Computed values

Crystal, Space group, Case, Theory, Remark, Result, lab value
monoclinic Cu₂In₂Te₃S, C2, -, DFT (r2SCAN), -, electronic contribution to the dielectric constant from r2SCAN 11.34, -
monoclinic Mn₆AlGe, C2/m, -, DFT (r2SCAN), -, theoretical bandgap energy 0.00 eV, -
CaLaCu4, Immm, -, DFT (r2SCAN), -, magnetic moment 0.00 μ_B/atom, -
trigonal LiAu₂Ga₂, P3̄m1, -, G0W0@r²SCAN, -, hot-electron lifetime at 2 eV (G0W0) 14.1 fs; electron inelastic mean free path λ at 2 eV in the G0W0 approximation 12.7 nm; electron inelastic mean free path λ at 5 eV in the G0W0 approximation 2.7 nm; G0W0 hole lifetime at 2 eV 9.0 fs; G0W0 hole inelastic mean free path at 2 eV 8.6 nm, -
hexagonal AlTi₄N₃, P6₃/mmc, -, DFT (r2SCAN), -, root mean square Fermi velocity 2.99 10⁵ m/s; a-axis plasma frequency 1.66 eV; Drude plasma frequency for E ∥ b 1.66 eV; intraband plasma frequency for c-axis polarisation 1.79 eV, -
monoclinic In₂V₂O₇, C2/m, -, "HSE06, on the structure from r²SCAN+U, of the electrons alone, at long wavelengths", -, n_HSE06 2.325; birefringence Δn calculated with HSE06 0.495, -
rhombohedral Sc₅Ti₃N₈, R3̄m, -, DFT (r2SCAN), -, ρ 4.74 g/cm3; energy relative to the most stable decomposition products 4 meV per atom; E_coh 6.62 eV atom⁻¹; electronic density of states at the Fermi level N(EF) 0.27 per eV per atom, -
GaN, -, -, "Meep, on r²SCAN with the gap of HSE06", -, 193 nm extinction ratio as a wire-grid polarizer 12.2 dB; optical transmission through the wire-grid polarizer (WGP) at 193 nm 28 %, -
tetragonal CuIn₂PS₂, I4̄m2, -, hybrid DFT (HSE06), -, theoretical Eg^dir 1.04 eV; ρ 4.69 g/cm3; energy relative to the most stable decomposition products 15 meV per atom, -
rhombohedral Y₃Pd₄, R3̄, spin polarization neglected, DFT (r2SCAN), -, ρ 7.98 g/cm3; E_coh 5.04 eV atom⁻¹; electronic density of states at the Fermi level N(EF) 0.388 per eV per atom, -
orthorhombic Al₄SiC₄, Pnma, -, DFT (r2SCAN), -, volume per atom 11.2 Å³/atom, "Al4SiC4 (P63mc): volume 11.20 Å³/atom (298 K, diffraction)"
3R-ZrCl₂, -, -, "PBEsol, with HSE06's band energies", -, electron momentum relaxation time 40 fs; best-axis electron mobility from a full-matrix-element calculation 100 cm²/(V s); thermopower magnitude at an electron density of 10¹⁸ cm⁻³ from the same model 500 μV K⁻¹; n-type density-of-states effective mass from HSE06 bands 1.87 m0; p-type Seebeck coefficient magnitude predicted by that model for 10¹⁸ carriers/cm³ 510 μV K⁻¹; valence-band DOS mass m*_DOS based on HSE06 band energies 2.26 m0, -
trigonal Sr₃NiOs₂O₉(0001) surface, P3̄m1, -, DFT (r2SCAN), -, E_surf 1.28 J m-2, -
HfTiN, Cmmm, -, DFT (r2SCAN), -, charge-current spin polarization Pj (majority spin positive) 0.00 %; lowest plasma frequency ωp along any direction 2.86 eV; ħω_p (largest principal component) 5.05 eV; resistivity–MFP product 15.1 10⁻¹⁶ Ω m²; product of bulk resistivity and mean free path along the most favourable axis 8.3 10⁻¹⁶ Ω m²; ρλ along the worst axis 26.5 10⁻¹⁶ Ω m², -
Zr5Sn3B, P63/mcm, -, "r²SCAN, for the best-conducting or the mean polarisation", above a zero of ε1 at 1.05 eV that is too damped to count, lowest plasmon energy for the most conductive or the average polarisation 17.03 eV, -
monoclinic Cd₅ZnO₆, C2/m, -, Boltzmann equation in r²SCAN, -, average phonon broadening relative to mode frequency at room temperature from the BTE with the r2SCAN functional 9.48 %, -